NaNO3 in R32, no. 155, sheared by +6.75% between the [1-100] and [0001] axes / GW (G₀W₀@PBE) / theoretical minimum vertical band gap: 7.829 eV
h-MgO, ε = +2.25% along [0001], all other strain components zero / WC / theoretical minimum vertical band gap: 3.031 eV; vs experiment: unstrained MgO (Fm-3m): band gap = 7.7 eV (direct, optical)
InPS4 in I-4, no. 82, under 2 GPa / HSE06@PBE / theoretical minimum vertical band gap: 3.464 eV; vs experiment: InPS4 (I-4) at ambient pressure: band gap = 3.44 eV
LiAlCl4 in P-4m2, no. 115 / GW (G₀W₀@LDA) / theoretical minimum vertical band gap: 3.636 eV
KAgH2S2 in P-4m2, no. 115, under 8 GPa / HSE06@PBE / theoretical minimum vertical band gap: 2.670 eV
Al3As2Sb in Imm2, no. 44, biaxially strained by +2% in the (001) plane, cell otherwise fixed / GGA-PBEsol / theoretical minimum vertical band gap: 1.086 eV
In6P4SbAs in Cm, no. 8 / GGA-PBEsol (remark: doubtful: the gap is so narrow that the bands may be crossed or inverted) / theoretical minimum vertical band gap: 0.029 eV
InGaSe2 in R3m, at 4 GPa / HSE / theoretical minimum vertical band gap: 1.343 eV
Pb3ZrTi2O9 in P4/mmm, no. 123 / PBE0 / theoretical minimum vertical band gap: 3.756 eV
AlB3N4 in Pm, +2% uniaxial strain along [100] / GW (G₀W₀@PBEsol) / theoretical minimum vertical band gap: 4.902 eV
CsPbCl2Br in P4/mmm, +2.4% biaxial strain in the (100) plane / revPBE+D3(BJ) / theoretical minimum vertical band gap: 2.005 eV; vs experiment: unstrained CsPbCl2Br (alloy, Pnma): band gap = 2.88 eV
Ge3Si5 in Amm2, no. 38, -2.4% uniaxial strain parallel to [010] / HSE06@PBE / theoretical minimum vertical band gap: 0.922 eV
YNbN2S in P-6m2, no. 187, ε = +1% along [0001], all other strain components zero / PBE0@PBE / theoretical minimum vertical band gap: 2.077 eV
SnSb2S2Te2, 2D sheet, under an in-plane biaxial strain of -0.5% / GGA-PBEsol / theoretical minimum vertical band gap: 0.522 eV
GaAl3P2Sb2 in P-4m2, no. 115 / GW (G₀W₀@PBE) / theoretical minimum vertical band gap: 1.376 eV
ZrSi5N8 in R-3m, no. 166, with the lattice vectors of GeSi5N8 / HSE / theoretical minimum vertical band gap: 2.862 eV
Ba2ZrSnO6 in P4/mmm, +2.4% biaxial strain in the (110) plane, other dimensions held / r2SCAN+rVV10 / theoretical minimum vertical band gap: 3.724 eV; vs experiment: unstrained BaZr0.5Sn0.5O3 (alloy, Pm-3m): band gap = 4.2 eV (UV-vis diffuse reflectance at room temperature)
Bi4SSeTe4 in C2/m, no. 12, under 4 GPa / HSE / theoretical minimum vertical band gap: 0.217 eV
Al3AsSb2 in P3m1, no. 156, ε = +3% along [11-20], all other strain components zero / GGA-PBE (remark: doubtful: the gap is so narrow that the bands may be crossed or inverted) / theoretical minimum vertical band gap: 0.041 eV
Sc2GaAlS6 in R3, no. 146, -2% uniaxial strain parallel to [0001] / B3LYP / theoretical minimum vertical band gap: 3.239 eV
SiGe in P-3m1, no. 164, -4.5% uniaxial strain parallel to [0001] / GGA-PBE (remark: doubtful: the gap is so narrow that the bands may be crossed or inverted) / theoretical minimum vertical band gap: 0.179 eV
B3NPAs in Cm, no. 8, under 5 GPa / r²SCAN / theoretical minimum vertical band gap: 0.485 eV
Si6Ge5Sn in Cm, no. 8, sheared by +4.5% between the [010] and [100] axes / HSE / theoretical minimum vertical band gap: 0.782 eV
spinel ZnCr2O4, opposite spins on successive (001) layers / HSE03 / theoretical minimum vertical band gap: 4.048 eV / largest atomic spin magnetic moment: 2.439 μB